Calculated properties

| Crystal | Symmetry | Method | Bulk modulus [GPa] | measured |
|---|---|---|---|---|
| Nd2La5O10 | R-3m | r2SCAN meta-GGA | 126 | - |
| BaNd2Ir2H12Te | P-3m1 | r2SCAN meta-GGA | 54 | - |
| NbHfC2 | R-3m | DFT (PBEsol) | 286 | - |
| AlMn4Cu7PbGe3Se16 | P1 | r2SCAN meta-GGA | 57 | - |
| ZnBiO2F | P4mm | r²SCAN+rVV10 | 76 | - |
| Mg2Pt2SnO6(OH)4 | R-3 | r2SCAN meta-GGA | 48 | - |
| A15 AlNb3 | - | r2SCAN meta-GGA | 168 | bulk modulus = 177 GPa (powder) |
| MnGa3Nb11WO36 | P1 | r2SCAN meta-GGA | 103 | - |
| AlGaGe2TeSe | R3m | r²SCAN+rVV10 | 35 | - |
| RuCuO4 | Cmmm | r2SCAN meta-GGA | 206 | - |
| NH4InSeS | P212121 | r²SCAN+rVV10 | 21 | - |
| GdSrO2F | Pnma | r2SCAN meta-GGA | 92 | - |